Simulation summary

formula; space group; theory; remark; result; experiment
Ga₂AsBi; P3m1; PET-OMat-S (machine-learned potential); -; "elastic constant C44 12.34 GPa; polycrystalline Poisson's ratio ν (Hill average) 0.313; vL (polycrystal) 3.320 km s⁻¹; vt (polycrystal) 1.732 km s⁻¹; elastic-constant Debye temperature TD 188.5 K"; -
SiSe₂; I4̄2d; DFT-PBE; -; "elastic constant C44 22.15 GPa; polycrystalline Poisson's ratio ν (Hill average) 0.204; vL (polycrystal) 3.205 km s⁻¹; vt (polycrystal) 1.954 km s⁻¹; elastic-constant Debye temperature TD 213.1 K"; -
defect chalcopyrite CdGa₂Se₄; -; DFT-PBE; -; elastic constant C44 26.59 GPa; -
chalcopyrite MgSiP₂; -; DFT-PBEsol; -; "elastic constant C44 50.04 GPa; polycrystalline Poisson's ratio ν (Hill average) 0.315; vL (polycrystal) 7.186 km s⁻¹; vt (polycrystal) 3.736 km s⁻¹; elastic-constant Debye temperature TD 453.2 K"; -
Sn; I4/mmm; DFT (r2SCAN); -; elastic constant C44 20.74 GPa; -
Li₃PSe₄; I4̄2m; SevenNet-0+D3(BJ) (machine-learned potential); -; "elastic constant C44 5.57 GPa; Γ-point frequency of the computational cell's topmost phonon branch 349.0 cm⁻¹; polycrystalline Poisson's ratio ν (Hill average) 0.421; vL (polycrystal) 3.056 km s⁻¹; vt (polycrystal) 1.132 km s⁻¹; elastic-constant Debye temperature TD 136.4 K"; -
HoScSb₂; R3̄m; MACE-MPA-0 (machine-learned potential); -; "elastic constant C44 52.22 GPa; polycrystalline Poisson's ratio ν (Hill average) 0.243; vL (polycrystal) 4.109 km s⁻¹; vt (polycrystal) 2.393 km s⁻¹; elastic-constant Debye temperature TD 262.1 K"; -
Al₄NiAg₃; R3̄m; SevenNet-0 (machine-learned potential); -; "elastic constant C44 35.23 GPa; Γ-point frequency of the computational cell's topmost phonon branch 308.3 cm⁻¹; AlAg–AlNi mixing energy (R3̄m endmembers as reference) 40.87 meV atom⁻¹; polycrystalline Poisson's ratio ν (Hill average) 0.391; vL (polycrystal) 4.855 km s⁻¹; vt (polycrystal) 2.053 km s⁻¹"; -
TiMoN₂; P6̄m2; PET-OMAD-S (machine-learned potential); -; "elastic constant C44 179.4 GPa; polycrystalline Poisson's ratio ν (Hill average) 0.232; vL (polycrystal) 8.651 km s⁻¹; vt (polycrystal) 5.110 km s⁻¹; elastic-constant Debye temperature TD 793.0 K"; -
ordered In₀.₃₇₅Ga₀.₆₂₅Te₀.₂₅Se₀.₂₅S₀.₅; P3m1; PET-OMAD-S+D3(BJ) (machine-learned potential); -; "elastic constant C44 15.12 GPa; Γ-point frequency of the computational cell's topmost phonon branch 311.7 cm⁻¹"; -
SnSi₄C₃Ge₂; P3m1; PET-OMat-S (machine-learned potential); -; "elastic constant C44 52.67 GPa; polycrystalline Poisson's ratio ν (Hill average) 0.280; empirical-model Hv 8.530 GPa"; -
HfZr2N3; P-3m1; SevenNet-0 (machine-learned potential); -; "elastic constant C44 121.3 GPa; polycrystalline Poisson's ratio ν (Hill average) 0.337"; -
K₄CdAs₂; R3̄m; DFT (r2SCAN); -; "elastic constant C44 4.78 GPa; polycrystalline Poisson's ratio ν (Hill average) 0.290; vL (polycrystal) 3.209 km s⁻¹; vt (polycrystal) 1.744 km s⁻¹; elastic-constant Debye temperature TD 171.6 K"; -
ordered Sn₀.₃₇₅Ge₀.₁₂₅Si₀.₅C; R3m; PET-OMat-S (machine-learned potential); -; "elastic constant C44 108.1 GPa; Γ-point frequency of the computational cell's topmost phonon branch 817.0 cm⁻¹; SnSiC₂–GeSiC₂ mixing energy (R3m endmembers as reference) 15.32 meV atom⁻¹"; -
ordered Zn₀.₂₅Hg₀.₇₅S₀.₅Te₀.₅; P3m1; SevenNet-0 (machine-learned potential); -; "elastic constant C44 8.46 GPa; Γ-point frequency of the computational cell's topmost phonon branch 250.7 cm⁻¹"; -
ScBiAlGaO6; R3; MACE-MPA-0 (machine-learned potential); -; "elastic constant C44 61.29 GPa; Γ-point frequency of the computational cell's topmost phonon branch 661.0 cm⁻¹; ScBiAl₂O₆–ScBiGa₂O₆ mixing energy (R3 endmembers as reference) 8.497 meV atom⁻¹; polycrystalline Poisson's ratio ν (Hill average) 0.291; vL (polycrystal) 5.918 km s⁻¹; vt (polycrystal) 3.210 km s⁻¹"; -
NbSiC2; P63mc; SevenNet-0 (machine-learned potential); doubtful: it relaxed to a cell whose proportions differ from the given one's by over 8%; elastic constant C44 65.01 GPa; -
TiTaRuCo; P4mm; PET-OMat-S (machine-learned potential); -; "elastic constant C44 78.41 GPa; polycrystalline Poisson's ratio ν (Hill average) 0.335"; -
Cd₂HgSeTe₂; P3m1; PET-MAD-S 1.6 (machine-learned potential); -; "elastic constant C44 9.76 GPa; polycrystalline Poisson's ratio ν (Hill average) 0.367; vL (polycrystal) 2.990 km s⁻¹; vt (polycrystal) 1.370 km s⁻¹; elastic-constant Debye temperature TD 143.0 K"; -
Ti₂HfCN₂; P3̄m1; MACE-MPA-0 (machine-learned potential); -; "elastic constant C44 185.5 GPa; polycrystalline Poisson's ratio ν (Hill average) 0.223; vL (polycrystal) 7.750 km s⁻¹; vt (polycrystal) 4.629 km s⁻¹; elastic-constant Debye temperature TD 696.1 K"; -
ordered Al₀.₆₂₅Ga₀.₃₇₅Te₀.₂₅Se₀.₃₇₅S₀.₃₇₅; P3m1; PET-OMat-S+D3(BJ) (machine-learned potential); -; "elastic constant C44 9.37 GPa; Γ-point frequency of the computational cell's topmost phonon branch 450.8 cm⁻¹; Ga₈Te₂Se₃S₃–Al₈Te₂Se₃S₃ mixing energy (P3m1 endmembers as reference) 13.09 meV atom⁻¹"; -
NaYAgIn; P4mm; PET-OMat-S (machine-learned potential); -; "elastic constant C44 22.47 GPa; polycrystalline Poisson's ratio ν (Hill average) 0.247; vL (polycrystal) 2.522 km s⁻¹; vt (polycrystal) 1.461 km s⁻¹; elastic-constant Debye temperature TD 164.1 K"; -
BiSbSe₃; R3m; PBE+D3(BJ); -; elastic constant C44 29.90 GPa; -
Ni2Al5; R-3m; EAM (force field); -; elastic constant C44 51.70 GPa; -
Cd5S2SeTe2; R3m; SevenNet-l3i5 (machine-learned potential); -; "elastic constant C44 12.38 GPa; polycrystalline Poisson's ratio ν (Hill average) 0.351; vL (polycrystal) 3.380 km s⁻¹; vt (polycrystal) 1.619 km s⁻¹; elastic-constant Debye temperature TD 173.1 K"; -
ZrSe₂; P3̄m1; PBE+D3(BJ); doubtful; "elastic constant C44 14.61 GPa; polycrystalline Poisson's ratio ν (Hill average) 0.166"; -
CuAu-ordered AgInSe₂; -; DFT-PBE; -; "elastic constant C44 19.16 GPa; polycrystalline Poisson's ratio ν (Hill average) 0.361; vL (polycrystal) 3.419 km s⁻¹; vt (polycrystal) 1.594 km s⁻¹; elastic-constant Debye temperature TD 173.7 K"; "AgInSe2 (I-42d): longitudinal speed of sound = 3.3 km/s (by ultrasonic resonance interference, on a polycrystal), transverse speed of sound = 1.51 km/s (by ultrasonic resonance interference, on a polycrystal); AgInSe2 (chalcopyrite, I-42d): Debye temperature = 138 K (single crystal)"
MgZnSiGeO6; R3; MACE-MPA-0 (machine-learned potential); -; "elastic constant C44 54.53 GPa; Γ-point frequency of the computational cell's topmost phonon branch 706.9 cm⁻¹; MgZnGe₂O₆–MgZnSi₂O₆ mixing energy (R3 endmembers as reference) 3.165 meV atom⁻¹; polycrystalline Poisson's ratio ν (Hill average) 0.291; vL (polycrystal) 7.599 km s⁻¹; vt (polycrystal) 4.128 km s⁻¹"; -
HfTi₂N₃; P3̄m1; PET-MAD-S 1.6 (machine-learned potential); -; "elastic constant C44 183.7 GPa; polycrystalline Poisson's ratio ν (Hill average) 0.239; vL (polycrystal) 7.139 km s⁻¹; vt (polycrystal) 4.181 km s⁻¹; elastic-constant Debye temperature TD 634.6 K"; -
InGaSb2; P3m1; PET-MAD-S 1.6 (machine-learned potential); -; "elastic constant C44 20.16 GPa; polycrystalline Poisson's ratio ν (Hill average) 0.266; empirical-model Hv 3.718 GPa; vL (polycrystal) 3.729 km s⁻¹; vt (polycrystal) 2.105 km s⁻¹; elastic-constant Debye temperature TD 219.6 K"; -
TaMoN₂; P3m1; PET-OMAD-S (machine-learned potential); -; elastic constant C44 229.3 GPa; -
ordered Cd₀.₅Zn₀.₅O; P4̄m2; MACE-MPA-0 (machine-learned potential); -; "elastic constant C44 38.21 GPa; polycrystalline Poisson's ratio ν (Hill average) 0.387; vL (polycrystal) 4.907 km s⁻¹; vt (polycrystal) 2.110 km s⁻¹; elastic-constant Debye temperature TD 290.9 K"; -